Formula  Symmetry  Theory  Result  measured
EuCdGeSe4  Ama2  HSE06+D3  lattice parameter a 10.566 Å; cell parameter along the b axis 10.441 Å; unit-cell edge length c 6.621 Å  a = 10.752, b = 10.627, c = 6.674 Å (293 K, X-ray diffraction, on the paper's own axes)
TiMn2 Laves phase  -  DFT-PBE  lattice parameter a 4.730 Å; unit-cell edge length c 7.814 Å  a = 4.832, c = 7.93 Å (C14)